DFT results

Measurements on CuInTe2 (I-42d) find a volume of 29.33 Å³/atom (diffraction). With PET-MAD-S 1.6 (machine-learned potential), we obtain for chalcopyrite CuInTe2 a cell volume per atom of 30.3 Å³/atom. When unstrained Ti (P63/mmc) is measured, the volume is 17.66 Å³/atom (diffraction). Calculations on alpha-Ti in P6_3/mmc, no. 194 (+0.75% strain applied along the [0001] axis) with GFN1-xTB (tight binding) yield a cell volume per atom of 18.4 Å³/atom. Calculations on NaSbSe2 in R-3m, no. 166 with DFT (LDA) yield a cell volume per atom of 24.6 Å³/atom. Calculations on K5AgS3 (potassium silver sulfide) in P-62m, no. 189 with DFT-PBEsol yield a cell volume per atom of 32.0 Å³/atom. With PET-OMat-S (machine-learned potential), we obtain for Sn3Si5 (tin silicide) in P3m1, no. 156 a cell volume per atom of 25.6 Å³/atom. With DFT (LDA), we obtain for InGaS2 (indium gallium sulfide) in P6_3mc, no. 186 a cell volume per atom of 22.7 Å³/atom. With DFT (LDA), we obtain for B2NP in R3m, no. 160 ((0001) biaxial strain, ε = +3%) a cell volume per atom of 9.0 Å³/atom. With DFT-PBEsol, we obtain for ZrTaSi2 in Pmmm a cell volume per atom of 16.4 Å³/atom. Experimentally, unstrained KMnP (P4/nmm) has a volume of 22.77 Å³/atom (diffraction). Calculations on KMnP in P4/nmm (-3% biaxial strain in the (001) plane) with DFT-PBE (remark: not the ground state) yield a cell volume per atom of 24.7 Å³/atom. With DFT (r2SCAN), we obtain for Al2B3N5 in R3m, no. 160 a cell volume per atom of 7.7 Å³/atom. In the lab, CuInO2 (R-3m) shows a volume of 13.60 Å³/atom (diffraction). Calculations on 2H-CuInO2 with PET-OMat-S (machine-learned potential) yield a cell volume per atom of 14.2 Å³/atom. With DFT-PBE, we obtain for CuAuTe2 (copper gold telluride) in R-3m, no. 166 a cell volume per atom of 22.6 Å³/atom. With DFT (LDA), we obtain for Ge2SiC in P3m1, no. 156 ((0001) biaxial strain, ε = +1.5%) a cell volume per atom of 16.4 Å³/atom. Experiment gives PdCu3 (Pm-3m) a volume of 12.56 Å³/atom (diffraction). Calculations on Cu3Au-type PdCu3 with DFT-PBE yield a cell volume per atom of 12.8 Å³/atom. As measured, unstrained FeO (Fm-3m) has a volume of 10.12 Å³/atom (298 K, diffraction). Calculations on FeO (iron oxide) in Fm-3m, no. 225 ((001) biaxial strain, ε = +1%) with PW91 yield a cell volume per atom of 10.1 Å³/atom. With DFT-PBEsol, we obtain for the Hf-Ag-In compound Hf2AgIn in P4mm, no. 99 a cell volume per atom of 20.3 Å³/atom. Calculations on Zn5SSe3Te in Imm2 with PET-OMAD-S (machine-learned potential) yield a cell volume per atom of 22.8 Å³/atom. With MEAM (force field), we obtain for the Mn-Co-Ni compound MnCoNi2 in Pmmm, no. 47 (+0.75% strain applied along the [010] axis) a cell volume per atom of 11.3 Å³/atom. With DFT-PBE, we obtain for lead-tin yellow type I (Pb2SnO4) in P4_2/mbc, no. 135 ((100) biaxial strain, ε = +1.2%) a cell volume per atom of 18.5 Å³/atom. Calculations on TaVMoO8 (tantalum vanadium molybdenum oxide) in Cm, no. 8 (at 7.5 GPa) with DFT (r2SCAN) yield a cell volume per atom of 12.8 Å³/atom. Experiment gives CdS (F-43m) a volume of 24.81 Å³/atom (diffraction). Calculations on rock-salt CdS in Fm-3m (started as rocksalt) with PBE+D3(BJ) yield a cell volume per atom of 19.9 Å³/atom. Calculations on Ru2Ir2Cu3Al7 in P4mm with PET-OMAD-S (machine-learned potential) yield a cell volume per atom of 13.1 Å³/atom. With SevenNet-l3i5 (machine-learned potential), we obtain for ScHf4N5 (scandium hafnium nitride) in I4/m, no. 87 (-1% strain applied along the [110] axis) a cell volume per atom of 11.6 Å³/atom. Calculations on ScSr2VO6 in P4/mmm with PBEsol+U yield a cell volume per atom of 12.4 Å³/atom. Calculations on InGaAlSb3 (indium gallium aluminum antimonide) in P3m1, no. 156 (+0.75% strain applied along the [1-100] axis) with DFT-PBE yield a cell volume per atom of 32.3 Å³/atom. When Nb (Im-3m) at ambient pressure is measured, the volume is 17.98 Å³/atom (diffraction). With GFN1-xTB (tight binding), we obtain for Nb in Im-3m, no. 229 (at 9 GPa) a cell volume per atom of 17.8 Å³/atom. Calculations on Hf3NiSi4 (hafnium nickel silicide) in Pm, no. 6 ((010) biaxial strain, ε = +2.25%) with PET-OMat-S (machine-learned potential) yield a cell volume per atom of 16.7 Å³/atom. When BAs (F-43m) is measured, the volume is 13.63 Å³/atom (diffraction). Calculations on BAs in P-6m2 with rev-vdW-DF2 yield a cell volume per atom of 18.3 Å³/atom. Calculations on Ag4ClI3 in P3m1, no. 156 (-1% strain applied along the [11-20] axis) with DFT (LDA) yield a cell volume per atom of 27.9 Å³/atom. With GFN1-xTB (tight binding), we obtain for Mo4S7Se in Cm, no. 8 (remark: doubtful: it relaxed to a cell whose proportions differ from the given one's by over 8%) a cell volume per atom of 18.2 Å³/atom. Calculations on Pb6S3SeTe2 in C2/m with PET-OMAD-S (machine-learned potential) yield a cell volume per atom of 28.6 Å³/atom. With DFT-PBEsol, we obtain for B2 AlPt in Pm-3m a cell volume per atom of 14.3 Å³/atom.